| Compound | Symmetry | Case | measured | Method | Volume [Å³/atom] |
|---|---|---|---|---|---|
| TiCu2Pt2 | #139 | - | - | SCAN+rVV10 | 14 |
| L10 FePt | P4/mmm | at 6 GPa | FePt (P4/mmm) at ambient pressure: volume 13.80 Å³/atom (diffraction) | LDA | 13 |